compound  space group  case  theory  remark  calculated Eg [eV]  experimental value
beta-LAH  -  -  DFT (PBE)  -  3.9  -
CuAu-I-type Ga2SbAs  -  biaxial ε∥ = +2.25%, (100) plane  DFT (PBEsol)  -  0.0  unstrained GaAs0.5Sb0.5 (alloy, F-43m): band gap = 0.81 eV
monoclinic Ta2Cl  #12  -  DFT (PBEsol)  -  0.0  -
C14 Laves phase NbFe2  P63/mmc  -1.5% biaxial strain in the (0001) plane  DFT (PBE)  doubtful  0.0  -
ScSbSe2Te  -  sheet  hybrid DFT (HSE06)  -  1.8  -
cubic Sc3GaC  #221  using the Sc3SnC cell parameters  RPBE  -  0.0  -
Y2O2Se  P-3m1  +2% uniaxial strain along [0001], other dimensions held  HSE06@PBE  -  3.0  -
Ga3Al2Sb5  Imm2  -  PBE0@PBE  -  1.7  Al0.4Ga0.6Sb (alloy, F-43m): band gap = 1.16 eV (300 K, cast ingot, p-type 8.6e17 to 2.8e18 cm-3, optical)
ZrNi6Si6  P6/mmm  -0.75% uniaxial strain along [0001]  DFT (PBEsol)  -  0.0  -
monoclinic ScInGaN3  #8  -  DFT (r2SCAN)  -  1.8  -
cubic strontium titanium oxide  #221  initial space group: Pm-3m  PBE0  -  4.0  band gap = 3.27 eV (perovskite)
NaCl-type thallous bromide  -  +2.4% uniaxial deformation along [001]  HSE06@PBE  -  2.6  unstrained TlBr (CsCl type, Pm-3m): band gap = 2.7 eV (approximate)
Bi2SSeTe  -  sheet  HSE03  -  1.7  -
cubic dilithium tungstate  #227  biaxial ε∥ = -2.4%, (001) plane  GLLB-SC  -  7.0  unstrained Li2WO4 (R-3): optical gap = 4.1 eV (direct allowed Tauc fit, UV-Vis Kubelka-Munk Tauc plot)
MoWO5  Pmc21  -  HSEsol  -  0.0  -
Cd5HgS6  Cm  -  PBE+D3  -  0.8  -
trigonal Zr2S3Se  #156  using the Sn2S3Se cell parameters  rev-vdW-DF2  -  0.6  -
tetragonal Fe6PtGe  #123  -1.6% uniaxial deformation along [001]  WC  -  0.0  -
trigonal SnSi5C6  #156  under biaxial strain of -3.6% in the (10-10) plane, other dimensions fixed  HSE03  -  0.9  -
tetragonal Ba2ZrSnO6  #123  -  HSE06@PBE  -  5.2  BaZr0.5Sn0.5O3 (alloy, Pm-3m): band gap = 4.2 eV (UV-vis diffuse reflectance at room temperature)
trigonal Pt4S3Se2Te3  #156  -  DFT (r2SCAN)  -  0.0  -
monoclinic Ti4V3N7  #12  +2% [100] uniaxial strain, lateral dimensions fixed  DFT (PBEsol)  -  0.0  -
GePb2O6  C222  -  optB88-vdW  -  0.7  -
tetragonal SnZnO2  #99  -  rev-vdW-DF2  -  1.5  -